Compound; Space group; Case; expt.; Functional; Remark; Result
monoclinic Y4Nb3O12(AsO4); C2; -; -; r²SCAN+rVV10; -; volume 12.1 Å3/atom
orthorhombic KPS2; Pnma; -; -; HSE06+D3; -; computed energy band gap 0.44 eV
trigonal Li2ZnSe2; P3m1; -; -; HSE06, on the structure from r²SCAN; -; electronic contribution to the relative permittivity at the HSE06 level 5.31
layered LiRhO2; R-3m; temperature: 300; -; Boltzmann equation in PET-MAD, on a structure that the potential relaxed and DFT didn't; -; "MLIP-BTE fraction of phonon thermal conductivity arising from intermode tunneling at 300 K 6 %; fraction of the scattering of heat-carrying phonons arising from four-phonon (4ph) processes at 300 K in a Boltzmann transport calculation with a machine learning interatomic potential (MLIP) 31 %; phonon mean free path at which the normalized cumulative κ_L reaches 0.5 (BTE with an MLFF, T = 300 K) 7.1 nm"
tetragonal Ti2Nb3; I4/mmm; -; -; r2SCAN; -; computed energy band gap 0.00 eV
tetragonal RbRhAs; P4/nmm; -; -; r2SCAN; -; minimum over directions of the r2SCAN phonon-limited resistivity ρ at 300 K 22.27 μΩ·cm
rhombohedral KAcSn2O6; R32; -; -; r2SCAN; -; net magnetic moment μ 0.00 Bohr magnetons per atom
tetragonal NaAg2SbTe4; P4/mmm; -; -; r²SCAN+rVV10; -; net magnetic moment μ 0.00 Bohr magnetons per atom
hexagonal ZrNiBe4; P-6m2; -; -; PBEsol; -; formation energy -0.34 eV/atom
trigonal MoO3; P31c; -; MoO3 (Pnma): band gap 2.9 eV (direct); HSE06; -; computed energy band gap 3.70 eV
orthorhombic BiF4; Cmce; -; -; r²SCAN+rVV10, for the best-conducting or the mean polarisation; -; "threshold energy for interband transitions to give ε″ = 1 (most conductive or averaged polarisation) 1.75 eV; lowest plasmon excitation energy (polarization-averaged or polarized along the best-conducting direction) 1.62 eV"
orthorhombic RbCdAs3O6; Pbcm; -; -; r2SCAN; -; net magnetic moment μ 0.00 Bohr magnetons per atom
tetragonal CaCo2Ge2; I4/mmm; -; -; PBEsol; -; volume 15.6 Å3/atom
La3Nb2N6; I4/mmm; -; -; r2SCAN; -; ρ(300 K) 56.9 μΩ·cm
monoclinic HfTe3; P2_1/m; wavelength: 633, thickness: 10; -; r²SCAN, for the best-conducting or the mean polarisation; -; lowest plasmon excitation energy (polarization-averaged or polarized along the best-conducting direction) 17.71 eV
trigonal Hg3ScOF7; P3m1; -; -; the Bethe-Salpeter equation (on r²SCAN's bands); -; "Bethe-Salpeter binding energy E_b of the first singlet exciton 0.773 eV; first bright exciton energy above S_1 0.000 meV; total oscillator strength f_tot of the first bright exciton 0.62 per nm³; f_osc (first bright exciton, optimal polarization) 0.9 per nm³; singlet–triplet energy gap ΔE_ST 319.9 meV"
hexagonal AgBa2PF2; P6_3/mmc; -; -; BEEF-vdW; -; net magnetic moment μ 0.00 Bohr magnetons per atom
monoclinic CsSb(OH)4; C2; -; -; HSE06; -; computed energy band gap 4.24 eV
YSc2Se3Cl3; P-1; -; -; r²SCAN+rVV10, averaged at 300 K; -; average effective mass of holes 0.65 mₑ
beta-AgI; P6_3mc; -; volume 34.03 Å³/atom (diffraction); r²SCAN+rVV10; -; volume 34.8 Å3/atom
α-PtO2; P-3m1; -; highest zone-centre phonon 560 cm⁻¹ (α, Eg, highest of Raman-active modes only, Raman scattering); r²SCAN+rVV10; without LO-TO splitting; highest-frequency Γ mode without LO–TO splitting 578 cm^-1
PrNi2Ge2; I4/mmm; -; -; r2SCAN; -; formation energy -0.71 eV/atom
orthorhombic GaGeP; Pmn2_1; -; -; r2SCAN; -; conduction-band effective mass 0.23 mₑ
tetragonal BaHI; P4/nmm; -; -; r²SCAN+rVV10; -; conduction-band effective mass 0.48 mₑ